DFT results

We ran AM05 on Y2Ni2SiTe in R3m (-2% biaxial strain in the (0001) plane) and found that its calculated smallest direct gap is 0.763 eV.

When AlB₅N₆ in P6̄m2, No. 187 is calculated with PBE+D3(BJ) (remark: doubtful), the formation energy is -0.76 eV per atom.

We ran r2SCAN on HfVS₄ in C2/m, No. 12 and found that its net magnetic moment is 0.17 μB per atom.

Measurements on unstrained VO2 (P42/mnm) find a volume of 9.77 Å³/atom (diffraction). When vanadium dioxide(R) (uniaxial strain ε = +2.4% along [001]) is calculated with PBEsol, the volume is 9.7 Å³ per atom.